ZrGeSiN4 (space group Imma), +1% (001) biaxial strain by HSE06 → calculated smallest direct gap 1.650 eV
ordered In0.5Ga0.5N (space group P-3m1) by M05 → calculated smallest direct gap 2.395 eV, median optical excitation energy 7.664 eV [experimental value: In0.5Ga0.5N (alloy, wurtzite, P63mc): band gap = 1.75 eV (film, 295 K, optical absorption)]
Cs2TeO2F4 (space group I4/mmm), P = 1 GPa by B3PW91 → calculated smallest direct gap 5.625 eV
KBa2BiO5 (space group Immm), -1% (010) biaxial strain by r2SCAN → calculated smallest direct gap 2.125 eV
SrB2PtO6 (space group R-3), (0001)-plane biaxial strain: -3.6%, cell clamped out of plane by LDA → calculated smallest direct gap 2.759 eV
Y2GaAlN4 (space group C2/m) by HSE06 → calculated smallest direct gap 2.766 eV
ordered Cd0.6Zn0.4Te (space group I-4m2) by DD-r2SCANH → calculated smallest direct gap 1.952 eV [experimental value: Cd0.6Zn0.4Te (alloy, F-43m): band gap = 1.84 eV (film, 4.5 K, exciton photoluminescence plus binding energy)]
CdZrN2 (space group I41/amd), ε_[001] = +1%, uniaxial by HSE06 → calculated smallest direct gap 2.639 eV, total energy per atom referenced to zero strain 0.416 meV/atom, uniaxial stress (+ tensile, − compressive) 1.160 GPa
CuGaSi2O6 (space group R3), -2% (0001) biaxial strain by Hartree-Fock → calculated smallest direct gap 13.23 eV
Li4HfS4 (space group I-42m) by WC → calculated smallest direct gap 3.414 eV
chalcopyrite AgAlTe2, (100)-plane biaxial strain: +3%, cell clamped out of plane by r2SCAN-L → calculated smallest direct gap 1.315 eV [experimental value: unstrained AgAlTe2 (chalcopyrite, I-42d): band gap = 2.27 eV (direct)]
monoclinic benzene (C6H6) (space group P21/c) by HSE06+D3(BJ) → calculated smallest direct gap 5.423 eV